First-principles data

At the DFT-PBEsol level, CsICl2 (P63/mmc) shows an average high-frequency dielectric constant of 2.487, a n_avg (long-wavelength limit, mean over directions) of 1.577 and a birefringence n_∥ − n_⊥ relative to the optic axis of 0.383. In experiments on CsICl2 (R-3m), the refractive index is 1.611 (at 589 nm, in the basal plane, grain immersion in white light).
At the r2SCAN+D3(BJ) level, Cd4SiGeO8 (F-43m) (on the lattice of Zn4SiGeO8) shows an average high-frequency dielectric constant of 3.849, a n_avg (long-wavelength limit, mean over directions) of 1.962 and a birefringence n_∥ − n_⊥ relative to the optic axis of 0.000.